* NiB (C2/c), Al substituting for B, 1 in 16: PBEsol+DMFT maximum PM-phase persistent d-shell moment 0.068 μ_B, instantaneous d-shell moment (maximum over sites) 1.062 μ_B
* LuCu2O4 (I41/a): HSE06 calculated energy gap 0.00 eV
* hexagonal PdTiGe (P-6m2): r2SCAN average volume per atom 15.4 Å^3/atom; vs experiment: PdTiGe (P-62m): volume 15.52 Å³/atom (293 K, diffraction)
* tetragonal Pd7Mo (I4/mmm): SevenNet-l3i5 (machine-learned potential) E_f -0.08 eV atom⁻¹
* AgTl2CrCl6 (C2/m), neutral Cr interstitial, 30-atom cell: HLE17 net spin magnetisation per cell 15 μ_B, largest local magnetic moment (spin contribution) 3.852 μ_B
* triclinic ordered Sn0.8Ge0.2S0.9Se0.1 (P1), neutral antisite Ge on the S sublattice (Ge_S) (site 7 of 9), calculated in a cell of 40 atoms: HSE06 calculated HOMO-LUMO gap 0.000 eV
* ordered Sc0.2In0.8N, (100) thin film, t_film ≈ 7 Å, surface ∥ parent {310}_cubic, outermost In → Ga: r2SCAN calculated energy gap 0.19 eV
* rhombohedral SnIn2ZnO6 (R3), Ge on the Sn site (Ge_Sn), 1 in every 7 substituted: LDA (remark: doubtful: it includes the strain energy of another functional's geometry) energy of substitution -0.33 eV
* tetragonal Cr4W3V (110) (P4/mmm), slab thickness = 8.4 Å: SevenNet-l3i5 (machine-learned potential) surface formation energy 3.40 J/m^2
* orthorhombic Co6Fe5Ge (Immm), neutral Co vacancy defect (Vac_Co) (next to 7 Fe and 1 Ge), 24-atom cell, chemical potentials of the pure elements: MACE-MPA-0 (machine-learned potential) formation energy 1.43 eV
* orthorhombic Ge3Si2C3 (Fmm2), neutral antisite Ge on the C sublattice (Ge_C) (site 2 of 2), 40-atom cell, chemical potentials of the pure elements: PBEsol+D3(BJ) (remark: doubtful: it includes the strain energy of another functional's geometry) formation energy 0.01 eV
* tetragonal VTiGe (I4/mmm), neutral Ge vacancy defect (Va_Ge), 30-atom cell, chemical potentials of the pure elements: AM05 (remark: doubtful: it includes the strain energy of another functional's geometry) formation energy 4.07 eV